First-principles data

MACE-MPA-0 (machine-learned potential) run on RbLaSi2O6 in #123 finished: Voigt–Reuss–Hill shear modulus = 121.1 GPa, Hill-averaged Young's modulus = 301.9 GPa, elastic constant C11 = 277.1 GPa, elastic constant C12 = 155.7 GPa, elastic constant C13 = 160.5 GPa, elastic constant C33 = 277.6 GPa
DFT (LDA) run on Pb5MgS4Se2 in #38 finished: cell volume per atom = 24.8 Å^3/atom
GW (G0W0@PBE) run on SrNb2O6 in P4/mmm, +2.25% biaxial strain in the (001) plane finished: calculated band-gap energy = 2.57 eV; vs measured: unstrained SrNb2O6 (P21/c): band gap 4.18 eV (powder, UV-vis diffuse reflectance absorption edge)
r2SCAN+D4 run on wurtzite indium arsenide in #186 finished: cell volume per atom = 28.2 Å^3/atom; vs measured: InAs (F-43m): volume 27.79 Å³/atom (diffraction)
DFT-PBEsol run on Rb2AgMnF6 in Fm-3m, +1.6% uniaxial strain along [111], other dimensions held finished: DOS near E_F (about ±0.2 eV) = 0.221 states/eV per atom, spin polarization P close to the Fermi level = 100 %, largest atomic spin magnetic moment = 3.334 Bohr magnetons, strain energy = 0.850 meV atom⁻¹, uniaxial stress σ (positive in tension) = 1.152 GPa
DFT-PBE run on AgCuAl2 in #123 finished: cell volume per atom = 15.3 Å^3/atom
DFT-PBE run on WSSe in #156 finished: calculated band-gap energy = 0.53 eV; vs measured: WSSe (P3m1): optical gap 1.89 eV (film, 1 layer, 4 K, reflectance contrast and photoluminescence)
DFT-PBEsol run on vacancy-ordered double perovskite rubidium hexabromostannate finished: formation enthalpy = -1.36 eV per atom
PET-OMat-S (machine-learned potential) run on Ge2SiN4 in #160, +1.5% (0001) biaxial strain finished: cell volume per atom = 9.9 Å^3/atom
DFT-PBEsol run on PdTe2 in P-3m1 finished: lowest zone-center optical phonon frequency (negative if imaginary) = 81.31 cm-1
DFT-PBE run on barium disilicide (BaSi2) in #191, at 1.5 gigapascals finished: lowest zone-center optical phonon frequency (negative if imaginary) = -72.70 cm-1
SevenNet-0 (machine-learned potential) run on LaBiFe2O6 in R3, +2% biaxial strain in the (0001) plane finished: cell volume per atom = 13.0 Å^3/atom
DFT-PBE run on ThCr2Si2-type LaCo2P2 in I4/mmm, spins ferromagnetic finished: cell volume per atom = 16.1 Å^3/atom
GLLB-SC run on Cd3Zn3STe5 in #8, -0.5% (001) biaxial strain finished: hole effective mass (harmonic mean over directions) = 0.257 m0
DFT-PBEsol run on Ba2SrTi3O9 in #6, +2.4% (001) biaxial strain finished: strain energy = 8.617 meV atom⁻¹, average in-plane stress (tensile positive) = 4.880 GPa
DFT-PBE run on PdMn in #123, at the lattice parameters of NiMn (remark: doubtful) finished: average v_F = 4.441 10⁵ m/s
DFT (r2SCAN) run on rhombohedral aluminum carbide, +1.5% (0001) biaxial strain (remark: doubtful) finished: average electron effective mass = 0.35 m0
DFT-PBE run on WSiC2 in #156, ordered, space group P3m1, 12% unlike pairs (remark: doubtful: it includes the strain energy of another functional's geometry) finished: total-energy difference E − E(ordered P63mc) = -113.2 meV atom⁻¹
PET-OMat-S (machine-learned potential) run on In3As2Sb in #156, uniaxially strained by -0.75% along [11-20] finished: strain energy = 0.348 meV atom⁻¹, uniaxial stress σ (positive in tension) = -0.431 GPa
DFT-PBEsol run on Li2VSe2 in #42, -2% (001) biaxial strain finished: magnetic moment = 0.60 μ_B/atom
DFT-PBEsol run on GaAl3O6 in #146 finished: average electron effective mass = 0.37 m0
PET-OMAD-S (machine-learned potential) run on YScGaN3 in #156 finished: bulk modulus B = 187 GPa
DFT-PBEsol run on Fe5Co4Pd in #123 finished: cell volume per atom = 11.4 Å^3/atom
PET-OMat-S (machine-learned potential) run on Sn3CGe2 in #156 finished: lowest zone-center optical phonon frequency (negative if imaginary) = 35.45 cm-1
DFT (LDA) run on InBN2 in P-6m2, on the lattice of GaBN2 finished: DOS near E_F (about ±0.2 eV) = 0.183 states/eV per atom, average v_F = 4.289 10⁵ m/s
HSE06@PBE run on SnSiO4 in #5, uniaxially strained by +1% along [001] finished: calculated smallest direct gap = 4.835 eV
DFT-PBEsol run on GeCuTe2 in #123 finished: calculated band-gap energy = 0.00 eV
DFT-PBEsol run on Cs2ZrI6 in Fm-3m, -0.8% biaxial strain in the (001) plane finished: calculated band-gap energy = 1.59 eV
DFT-PBE run on Ti3NbN4 in #123, uniaxially strained by +2.4% along [110] finished: cell volume per atom = 10.1 Å^3/atom
GFN1-xTB (tight binding) run on Pb5STe4 in #139 (remark: without LO-TO splitting) finished: top zone-centre optical mode = 263 cm-1
DFT (LDA) run on SnV4Ge5 in #82, at the lattice parameters of SnSi4Ge5 finished: DOS near E_F (about ±0.2 eV) = 0.731 states/eV per atom
DFT-PBEsol run on Ga4P2AsSb in #8 finished: calculated band-gap energy = 0.22 eV